Simulation summary

Bi₂S₆O₂₁ in P1̄ was studied in DFT (r2SCAN), where its static dielectric constant ε0 equals 13.
Pb₂Se₅ in P1 was studied in r²SCAN and r²SCAN+rVV10, where its static dielectric constant ε0 equals 52.
CaBi₂HfO₆ in R3 was studied in DFT (r2SCAN), where its static dielectric constant ε0 equals 32.
M'-LuTaO4 in P2/c was studied in DFT (r2SCAN), where its static dielectric constant ε0 equals 18. Measurements on it find a static permittivity of 16.2 (M'-type fergusonite, P2/a, ceramic, 300 K, infrared reflectivity fit).